First-principles data

r²SCAN+rVV10 run on Ba2Sr2Bi2Se (I4/mmm) finished: modulus of elasticity in shear = 17.6 GPa, Young's modulus = 44.5 GPa, transverse contraction ratio = 0.26, ρ_calc = 5.38 g cm⁻³, modulus of hydrostatic compression = 31.3 GPa, universal anisotropic index = 1.9
r²SCAN run on NiCoTe6 (R-3) finished: modulus of elasticity in shear = 22.9 GPa, Young's modulus = 61.9 GPa, transverse contraction ratio = 0.35, ρ_calc = 7.72 g cm⁻³, modulus of hydrostatic compression = 69.0 GPa, universal anisotropic index = 2.4
r²SCAN run on Y2RhPt3Ge4 (No. 115) finished: modulus of elasticity in shear = 41.6 GPa, Young's modulus = 114 GPa, transverse contraction ratio = 0.37, ρ_calc = 10.6 g cm⁻³, modulus of hydrostatic compression = 149 GPa, universal anisotropic index = 0.77
r²SCAN+U run on MgWF6 (No. 148) finished: modulus of elasticity in shear = 16.8 GPa, Young's modulus = 40.0 GPa, transverse contraction ratio = 0.19, ρ_calc = 5.00 g cm⁻³, modulus of hydrostatic compression = 16.6 GPa, universal anisotropic index = 16
r²SCAN+U+rVV10 run on Cs3TiBr6 (C2/c) finished: modulus of elasticity in shear = 5.0 GPa, Young's modulus = 13.2 GPa, transverse contraction ratio = 0.31, ρ_calc = 3.79 g cm⁻³, modulus of hydrostatic compression = 8.9 GPa, universal anisotropic index = 2.3
r²SCAN+rVV10 run on Ti2TaSe6 (No. 162) finished: modulus of elasticity in shear = 28.0 GPa, Young's modulus = 68.1 GPa, transverse contraction ratio = 0.21, ρ_calc = 6.26 g cm⁻³, modulus of hydrostatic compression = 33.6 GPa, universal anisotropic index = 2.8
r²SCAN run on Ru3Be17 (Im-3) finished: modulus of elasticity in shear = 126 GPa, Young's modulus = 299 GPa, transverse contraction ratio = 0.19, ρ_calc = 4.21 g cm⁻³, modulus of hydrostatic compression = 158 GPa, universal anisotropic index = 0.00; vs lab value: density = 4.158 g/cm³ (X-ray density)
r²SCAN run on Cu7Ag2 (No. 139) finished: modulus of elasticity in shear = 27.8 GPa, Young's modulus = 78.3 GPa, transverse contraction ratio = 0.41, ρ_calc = 9.54 g cm⁻³, modulus of hydrostatic compression = 141 GPa, universal anisotropic index = 32
r²SCAN run on CaIrO3 (No. 63) finished: modulus of elasticity in shear = 82.3 GPa, Young's modulus = 214 GPa, transverse contraction ratio = 0.30, ρ_calc = 8.24 g cm⁻³, modulus of hydrostatic compression = 177 GPa, universal anisotropic index = 0.75; vs lab value: bulk modulus = 180.2 GPa (powder, in situ x-ray diffraction under pressure)
r²SCAN run on SrMgIr2Si (No. 129) finished: modulus of elasticity in shear = 62.0 GPa, Young's modulus = 159 GPa, transverse contraction ratio = 0.28, ρ_calc = 9.27 g cm⁻³, modulus of hydrostatic compression = 120 GPa, universal anisotropic index = 0.14
r²SCAN run on L12 CrPd3 (Pm-3m) finished: modulus of elasticity in shear = 57.2 GPa, Young's modulus = 154 GPa, transverse contraction ratio = 0.35, ρ_calc = 10.5 g cm⁻³, modulus of hydrostatic compression = 169 GPa, universal anisotropic index = 1.3
r²SCAN+rVV10 run on ordered Hg0.75Zn0.25S (No. 215) finished: modulus of elasticity in shear = 16.8 GPa, Young's modulus = 46.6 GPa, transverse contraction ratio = 0.38, ρ_calc = 6.92 g cm⁻³, modulus of hydrostatic compression = 66.3 GPa, universal anisotropic index = 1.1